crystal  symmetry  system  observed  theory  result
Al4TeSe2S  P3m1  (0001)-plane biaxial strain: +1.5%  -  PBE+D3(BJ)  calculated band gap 1.0 eV
K2PtC2  P-3m1  (11-20)-plane biaxial strain: +4.5%  -  PET-OMat-S (machine-learned potential)  volume 26 Å³ per atom
Mg3Sb2As2P2  Cmm2  -  -  r²SCAN  volume 27 Å³ per atom
Cu4SbAs  P4mm  +2.25% biaxial strain in the (001) plane, other dimensions held  -  PBE  mean distance to the nearest neighbour 2.576 Å; shortest distance from Cu to its first shell of neighbours 2.555 Å; longest distance from Cu to its first shell of neighbours 2.845 Å
RbCaInP2  P-4m2  -2.4% biaxial strain in the (001) plane  -  PBEsol+D3(BJ)  volume 31 Å³ per atom
simple cubic Sn  -  -  -  PBEsol  highest zone-centre vibration of the computed cell 119.0 cm⁻¹
M'-LuTaO4  P2/c  +3% biaxial strain in the (001) plane  LuTaO4 (M'-type fergusonite, P2/a, P2/c): a = 5.237, b = 5.424, c = 5.058 Å (ceramic, P2/a setting, powder XRD, on the paper's own axes); unstrained LuTaO4 (phase not stated): density 9.75 g/cm³  PBEsol  lattice constant a 5.208 Å; lattice constant b 5.548 Å; lattice constant c 5.135 Å; density 9.444 g/cm³; mean distance to the nearest neighbour 1.979 Å; shortest distance from Lu to its first shell of neighbours 2.211 Å
InGa3N4  P3m1  -  -  PBEsol  elastic Debye temperature 527.0 K